Calculated properties

r2SCAN+rVV10 gives SrGe$_{4}$O$_{9}$ (#5) a volume of 12.4 Å³/atom. Experiment gives SrGe4O9 (P321) a volume of 12.60 Å³/atom (293 K, diffraction).
DFT-r2SCAN predicts that Cu2CdGeTe4 (I-42m) has a volume of 28.7 Å³/atom.
PET-OMAD-S (machine-learned potential) gives α-cadmium diphosphide a volume of 22.8 Å³/atom. As measured, CdP2 (Pna21) has a volume of 23.07 Å³/atom (diffraction).
DFT-r2SCAN predicts that NbMoCN (#160) has a volume of 10.8 Å³/atom.
DFT-PBEsol gives AuInSn$_{2}$ (#123) a volume of 23.7 Å³/atom.
SOGGA predicts that MnP-type nickel monosilicide (#62) (+2.25% strain applied along the [010] axis) has a volume of 11.7 Å³/atom. Measurements on unstrained NiSi (Pnma) find a volume of 12.09 Å³/atom (diffraction).
DFT-PBEsol predicts that Li$_{2}$PbSnS$_{2}$Se$_{2}$ (#5) has a volume of 23.2 Å³/atom.
HISS+SOC gives Pd3Ga2B (Pmm2) a volume of 13.7 Å³/atom.